Simulation summary

NbB2 in I4_1/amd, no. 141 by r2SCAN meta-GGA -> phonon-limited resistivity at 300 K along the most conductive direction (r2SCAN) 9.17 μΩ-cm, r2SCAN electrical resistivity anisotropy ratio (max/min) 1.09, phonon-limited resistivity at 77 K from the Ziman formula (r2SCAN) 0.73 μΩ-cm, temperature coefficient of the phonon-limited resistivity at 300 K in r2SCAN 0.458 % per K, r2SCAN Drude scattering time τ at 300 K 7.6 fs, r2SCAN plasma frequency 8.24 eV
LiBa2Bi in Fm-3m by r2SCAN+rVV10 -> calculated bandgap energy 0.00 eV
KInAs4 in Fdd2, no. 43 by r2SCAN meta-GGA -> volume per atom 26.9 Å^3/atom
Y3Si6N11 in P4bm by r2SCAN meta-GGA -> volumetric mass density 4.12 g/cm³, energy above the convex hull of competing phases -44 meV/atom, cohesive energy of the solid 6.19 eV/atom
Li6Zn5Mo11N22 in P3m1, no. 156 by r2SCAN+rVV10 -> 633 nm reflectivity contrast between light polarizations 10 points
RbBaTiTaO6 in R3m, no. 160 by r2SCAN meta-GGA -> formation enthalpy -3.11 eV/atom
Tl3AsO4 in P63 by HSE06 hybrid DFT -> calculated minimum direct energy gap 3.58 eV
CaGa2O4 in Pnma, no. 62 by HSE06 hybrid DFT -> calculated minimum direct energy gap 4.65 eV
Y2ZrIr in Pnma, no. 62 by r2SCAN meta-GGA -> volume per atom 25.5 Å^3/atom
Nb6N7 in R-3, no. 148, (3-2-12) surface by DFT (PBEsol) -> surface energy σ 1.43 J m⁻²
Bi6Mo2TeO18 in P1 by HSE06 hybrid DFT -> calculated bandgap energy 2.81 eV
Ba2Au3Zn in Fmmm, no. 69 by r2SCAN meta-GGA -> second-largest principal plasma energy ħω_p as a fraction of the largest 0.96, solar absorptance of a flat surface 45 %, daylight transmittance at a film thickness of 200 nm 0.00 %, LSPR quality factor −ε′/ε″ (λ = 555 nm) 0.52, reflectance (555 nm) 53 %, 555 nm reflectivity contrast between light polarizations 33 points
NiCu2Zn in P4/mmm by r2SCAN meta-GGA -> formation enthalpy -0.12 eV/atom
HfMo6S8 in P-1, no. 2 by r2SCAN meta-GGA -> calculated bandgap energy 0.60 eV
Bi3SnO7 in C222_1, no. 20 by r2SCAN meta-GGA -> formation enthalpy -1.35 eV/atom
Zr3Al3C5 in P6_3/mmc, no. 194 by r2SCAN+rVV10 -> bulk modulus K 208 GPa [experiment: bulk modulus = 202 GPa (ceramic)]
Sc2C in P-3m1 by r2SCAN meta-GGA -> maximum local magnetic moment 0.10 Bohr magnetons, μ_0M_s 0.00 T, magnitude of the spin polarization at the Fermi level 0.00 %, magnetic energy difference ΔE = E_other − EFM (lowest-energy other order) -26 meV per magnetic atom
PdSe2 in Pnnm, no. 58 by r2SCAN meta-GGA -> formation enthalpy -0.28 eV/atom
V2Mn5Co2Al3 in P-3m1, (10-12) surface by r2SCAN meta-GGA -> surface energy σ 2.10 J m⁻²
WSi2 in C222, no. 21 by r2SCAN meta-GGA -> bulk modulus K 235 GPa [experiment: WSi2 (I4/mmm): bulk modulus = 222 GPa]
Tl2InGaTe4 in P42/mcm by perturbation theory (r2SCAN) -> high-frequency dielectric constant used as input to AMSET 11.5
FeGaN2 in I-42d, no. 122 by r2SCAN+rVV10 -> calculated bandgap energy 1.50 eV
BeGeN2 in I-42d by HSE06 hybrid DFT -> calculated bandgap energy 4.46 eV [experiment: BeGeN2 (Pmc21): band gap = 4.9 eV (powder, diffuse reflectance)]
RbSnBi in C2221 by r2SCAN meta-GGA -> volumetric mass density 5.74 g/cm³, energy above the convex hull of competing phases 7 meV/atom, cohesive energy of the solid 2.44 eV/atom
Ta2Ni4Al in R-3m, no. 166 by r2SCAN, with independent particles -> film k at 365 nm 2.76, n (film, λ = 365 nm) 3.04
In2Ga2Hf5O16 in C2/m, no. 12, (100) surface by r2SCAN meta-GGA -> surface energy σ 0.97 J m⁻²
Cu4Te3 in Pmmn, no. 59 by r2SCAN meta-GGA -> volumetric mass density 7.28 g/cm³, cohesive energy of the solid 3.28 eV/atom, total DOS at the Fermi energy 0.396 per eV per atom [experiment: Cu4Te3 (rickardite): density = 7.54 g/cm³]
Mg3VO4 in Pm-3m, no. 221, temperature: 300 by r2SCAN+U (remark: without scattering by spins) -> r2SCAN+U Boltzmann-transport lattice thermal conductivity κl along the highest-κ direction at 300 K 44.63 W/m·K, orientation-averaged κph at 300 K with all elements monoisotopic (Boltzmann transport, r2SCAN with a Hubbard U correction) 46.92 W/m·K, lattice thermal conductivity along the a axis at 300 K from the Boltzmann transport equation with r2SCAN+U 44.63 W/m·K, lattice contribution to the thermal conductivity along b at 300 K (Peierls–Boltzmann equation, r2SCAN with a Hubbard U correction) 44.63 W/m·K, lattice thermal conductivity along the c axis at 300 K (BTE, r2SCAN+U) 44.63 W/m·K
PrCuO3 in R-3c, no. 167 by r2SCAN+U with the gap of HSE06, with independent particles -> film k at 365 nm 2.22, n (film, λ = 365 nm) 1.89
Sc2MoC2N in P6_3/mmc, no. 194 by r2SCAN meta-GGA -> volumetric mass density 5.56 g/cm³, energy above the convex hull of competing phases 14 meV/atom, cohesive energy of the solid 6.64 eV/atom, total DOS at the Fermi energy 0.58 per eV per atom
SrCu2O4 in I41/a by r2SCANh, of the electrons alone, at long wavelengths -> n_max − n_min 0.649, refractive index 2.580
TiTa3C2N2 in R-3m, no. 166 by DFT (PBEsol) -> bulk modulus K 331 GPa